Calculated properties

We ran r2SCAN meta-GGA on ZnAu2O4 (I41/amd) and found that its conduction-band effective mass parallel to the ab plane is 0.60 m₀ and its effective electron mass in the c direction is 4.3 m₀.
When Th2Zn17-type Dy2Zn17 is calculated with r2SCAN meta-GGA, the E_form is -0.3 eV atom⁻¹.
When Hf2CoAl8 (P4/mmm) is calculated with r2SCAN meta-GGA, the bulk modulus B_0 is 120 GPa.
We ran r2SCAN meta-GGA on Ca2AuZn4Ga3 (P-4m2) and found that its Zn–Ga nearest-neighbor distance is 2.45 Å, its Au–Zn nearest-neighbor distance is 2.58 Å and its Ca–Zn nearest-neighbor distance is 3.20 Å.
When Cu3Al2(SeO3)6 (P21/c) is calculated with r2SCAN meta-GGA, the volume per atom is 13 Å³ per atom.
When MgFe6Al6 (Immm) is calculated with r2SCAN meta-GGA, the net spin moment is 0.0 μB/atom.
We ran r2SCAN+rVV10 on Rb2C6O4Br2·2H2O (P21/c) and found that its elastic constant C44 is 12.8 GPa, its elastic constant C55 is 10.4 GPa, its elastic constant C66 is 12.7 GPa, its elastic constant C15 is -3.9 GPa, its elastic constant C25 is -3.1 GPa and its elastic constant C35 is -8.2 GPa.
We ran r2SCAN meta-GGA on Sr2Ca2Zn (I4/mmm) and found that its unscreened plasma energy of the conduction electrons is 3.57 eV, its unscreened plasma energy (minimum over polarisation directions) is 3.45 eV, its lowest plasmon energy is 8.76 eV, its −ε_1/ε_2 at 633 nm is 1.9, its solar absorptivity of the opaque material is 30 % and its luminous transmittance of a 10 nm thick film is 64 %.
We ran r2SCAN meta-GGA on Mg2CdZn2S5 (I-4m2) and found that its Zn–S nearest-neighbor distance is 2.36 Å, its Mg–S nearest-neighbor distance is 2.43 Å and its Cd–S nearest-neighbor distance is 2.53 Å.
We ran r2SCAN+rVV10 on trigonal Se (P3121) and found that its elastic constant C11 is 22.8 GPa, its elastic constant C12 is 7.9 GPa, its elastic constant C13 is 21.2 GPa, its elastic constant C33 is 90.3 GPa, its elastic constant C44 is 23.0 GPa and its elastic constant C14 is 8.8 GPa. Measurements on it find a C11 of 19.8 GPa (at room temperature, on a single crystal), a C12 of 7.1 GPa (hexagonal, single crystal, 300 K), a C13 of 26.2 GPa (hexagonal, single crystal, 300 K), a C33 of 76.1 GPa (trigonal, single crystal, 298 K) and a C44 of 14.9 GPa (hexagonal, single crystal, 300 K).
We ran r2SCAN meta-GGA on La2Pd3Ga2 (Cmcm) and found that its bulk modulus B_0 is 93 GPa.
When VNiZn2 (P4mm) is calculated with r2SCAN meta-GGA, the CIE L* is 80, the a* value is -4, the CIELAB yellow-blue coordinate b* is 0.00 and the C*_ab is 4.
We ran r2SCAN+rVV10 on CuOs2F12 (P-1) and found that its cohesive energy per atom with spin-orbit coupling (SOC) is 4.06 eV atom⁻¹.
We ran r2SCAN meta-GGA on LaYC4 (C2/m) and found that its Re(ε) at 633 nm is -6.2 and its absorptive part ε_2 of the complex permittivity for 633 nm light is 1.1.
When Cs4Sn3Br10 (I4/mmm) is calculated with r2SCAN+rVV10, the m_e* is 0.26 m₀.
When NiIr3 (P-6m2) is calculated with r2SCAN meta-GGA, the Re(ε) at 633 nm is -13 and the absorptive part ε_2 of the complex permittivity for 633 nm light is 32.
We ran r2SCAN meta-GGA on Y2Pd5Cu5 (Pmmm) and found that its average imaginary part of the interband relative permittivity (800–2500 nm) is 46.
We ran r2SCAN+rVV10 shifted to the HSE06 gap on C28H28CdCl2N8 (P-1) and found that its static refractive index n(0) is 1.74, its ε_∞ is 3.04, its n at 589 nm is 1.78, its Δn(λ → ∞) is 0.102, its birefringence Δn at 589 nm is 0.115 and its Abbe's number is 30.
We ran r2SCAN meta-GGA on Ca2NiGa3 (Cm) and found that its unscreened plasma energy of the conduction electrons is 3.78 eV, its unscreened plasma energy (minimum over polarisation directions) is 2.74 eV, its lowest plasmon energy is 13.04 eV, its −ε_1/ε_2 at 633 nm is 0.03, its solar absorptivity of the opaque material is 42 % and its luminous transmittance of a 10 nm thick film is 23 %.
We ran r2SCAN meta-GGA on Y2CoAu (P4/mmm) and found that its E_form is -0.5 eV atom⁻¹.
When Cu2NpIrO8 (Cmmm) is calculated with r2SCAN+U, the V_zz at the Cu nucleus is -19.3 ×10²¹ V/m², the copper electric field gradient (EFG) asymmetry parameter is 0.16, the Cu quadrupolar coupling constant C_Q (absolute value) is 103 MHz and the highest pure quadrupole resonance frequency of copper is 51.6 MHz.
When Sc2Ni3In5 (Cmc21) is calculated with r2SCAN meta-GGA, the volume per atom is 18 Å³ per atom.
We ran r2SCAN meta-GGA on NaP3O8 (C2/m) and found that its m_h* at 14° from [101] is 10 m₀ and its m_h* perpendicular to that direction is 1.2 m₀.
We ran r2SCAN meta-GGA on Ba5MgIn4 (P4/mmm) and found that its avg. Bader charge (Ba) is 1.08 e, its avg. Bader charge (Mg) is -0.74 e and its avg. Bader charge (In) is -1.17 e.
When Pd2AgSn2 (P-3m1) is calculated with r2SCAN meta-GGA, the volume per atom is 20 Å³ per atom.
We ran r2SCAN shifted to the HSE06 gap on YBi2O4I (P4/mmm) and found that its refractive index perpendicular to the c axis at 589 nm is 2.59 and its refractive index n in the crystallographic c direction at λ = 589 nm is 2.48.
We ran r2SCAN+rVV10 on Rb3As (P63/mmc) and found that its energy separation between the two highest valence bands is 0.00 eV.
When NbVO4 (C2/m) is calculated with r2SCAN+U, the m_e* is 6.80 m₀.
When CeThS4 (P4/mmm) is calculated with r2SCAN shifted to the HSE06 gap, the refractive index perpendicular to the c axis at 589 nm is 4.24 and the refractive index n in the crystallographic c direction at λ = 589 nm is 4.28.
We ran r2SCAN meta-GGA on Ti4Pd3Cu2 (C2/m) and found that its V_zz at the Cu nucleus is -0.80 ×10²¹ V/m², its copper electric field gradient (EFG) asymmetry parameter is 0.07, its Cu quadrupolar coupling constant C_Q (absolute value) is 4.26 MHz and its highest pure quadrupole resonance frequency of copper is 2.13 MHz.
We ran r2SCAN meta-GGA on LaPd2Ga3 (P6/mmm) (remark: metallic, and in good metals electrons carry most of the heat) and found that its electronic heat conductivity λ_e at 300 K by the Wiedemann–Franz–Lorenz law is 39 W/(m K), its Pugh ratio (K/G) is 2.24, its compressional wave velocity is 4.61 km/s, its transverse wave speed c_T is 2.44 km/s, its average elastic wave velocity v_m is 2.73 km/s, its θ_D is 308 K and its theoretical minimum κ_L is 0.76 W/(m K).
We ran r2SCAN+rVV10 on C5H3BrO2 (P21/c) and found that its C–H nearest-neighbor distance is 1.08 Å, its C–O nearest-neighbor distance is 1.22 Å, its first-neighbor distance r(C–C) is 1.35 Å and its C–Br nearest-neighbor distance is 1.88 Å.